First-principles data

Ge4O5 (I4/m) was studied in DFT (LDA) (remark: doubtful: it relaxed to a cell whose proportions differ from the given one's by over 8%), where its V/N equals 13.5 Å3/atom.
Within PET-OMat-S (machine-learned potential), potassium aluminum molybdate (P-3m1) (at 4.5 GPa) is found to have a V/N of 14.8 Å3/atom.
Within DFT (LDA), zinc-blende GaAs (F-43m) (+1.6% uniaxial strain along [110], other dimensions held) is found to have an elastic strain energy of 2.432 meV/atom and a uniaxial stress (+ tensile, − compressive) of 2.165 GPa.
Within DFT-PBEsol, La2CuVO6 (P4/mmm) is found to have a V/N of 11.6 Å3/atom.
Within DFT (LDA), a freestanding sheet of InGaSSe (-1.5% in-plane biaxial strain) is found to have a calculated lowest direct band-gap energy E_dir of 1.344 eV.
InBNSb (P3m1) was studied in DFT-PBEsol, where its lowest zone-center optical phonon frequency (negative if imaginary) equals 63.17 cm-1.
Within MACE-MPA-0 (machine-learned potential), K3IBr2 (P-3m1) is found to have a formation energy of -1.80 eV per atom.
NbMnB (Fmmm) was studied in PET-OMat-S (machine-learned potential) (remark: without LO-TO splitting), where its ω_max(Γ) equals 651 cm-1.
Within DFT-PBEsol, ordered Na0.5Li0.5H (P4/mmm) is found to have a mean electronic dielectric constant ε_∞ of 3.642, a directionally averaged long-wavelength refractive index of 1.908 and a signed birefringence (n_ε − n_ω) of -0.014.
Within HSE06@PBE, B-tantalum(V) oxide (biaxial ε_∥ = +0.75%, (010) plane) is found to have a calculated band-gap energy of 4.92 eV. Experiment gives unstrained Ta2O5 (phase not stated) a band gap of 4.2 eV (300 K).
Within PBE+D3(BJ), ZrSnSSe3 (P3m1) (+2% biaxial strain in (0001), no Poisson relaxation) is found to have an elastic strain energy of 8.175 meV/atom and a mean in-plane stress (negative in compression) of 2.611 GPa.
Within DFT-r2SCAN, GaAlNSb (P3m1) is found to have a DOS within ~0.2 eV of E_F of 0.232 states/eV per atom.
CuIrAl (Pmmm) was studied in DFT-PBE, where its V/N equals 16.6 Å3/atom.
Within WC, Hf3Co3GeSi2 (P-62m) (remark: doubtful) is found to have a net magnetization of 0.05 μB per atom.
Within DFT-r2SCAN, LaAsP2 (C2/m) (biaxial ε_∥ = -3%, (010) plane) is found to have a DOS within ~0.2 eV of E_F of 0.357 states/eV per atom, an elastic strain energy of 16.56 meV/atom and a mean in-plane stress (negative in compression) of -4.221 GPa.
Within DFT-PBE, Mg2Mn2N (P4/mmm) (+1% [100] uniaxial strain) (remark: not the ground state) is found to have a unit cell dimension c of 3.651 Å, a D_calc of 4.117 g/cm^3, an average nearest-neighbor distance of 2.170 Å, a d_min(Mn–first shell) of 1.825 Å and a longest Mn–neighbour distance in the first coordination sphere of 3.087 Å.
Within DFT-r2SCAN, CrWN2 (P63/mmc) (remark: doubtful: it includes the strain energy of another functional's geometry) is found to have a formation energy of -0.45 eV per atom.
ordered WSe0.75Te1.25 (Pm) (biaxial ε_∥ = +1.5%, (001) plane) was studied in PBE+D3(BJ), where its calculated band-gap energy equals 0.00 eV.
Within DFT-PBEsol, ScTi6V (P-6m2) is found to have a formation energy of 0.10 eV per atom.
Within DFT (LDA), TiRuIrAl (P4mm) is found to have a V/N of 13.5 Å3/atom.
HgZnS2 (P3m1) (-1.2% biaxial strain in the (0001) plane) was studied in PBE+U, where its V/N equals 23.1 Å3/atom.
Within MACE-MPA-0+D3(BJ) (machine-learned potential), Ga4TeSeS2 (P3m1) is found to have a B_0 of 33 GPa.
Within CHGNet 0.3.0 (machine-learned potential), Sn3SSeTe (I4mm) (biaxial ε_∥ = +2%, (100) plane) is found to have an elastic strain energy of 0.938 meV/atom and a mean in-plane stress (negative in compression) of 0.217 GPa.
Within DFT (LDA), EuCd2P2 (P-3m1) (at 6 GPa) is found to have a net magnetization of 1.40 μB per atom. Experimentally, EuCd2P2 (trigonal CaAl2Si2-type, P-3m1) at ambient pressure has a saturation moment per atom of 1.38 μB (1.8 K, magnetometry).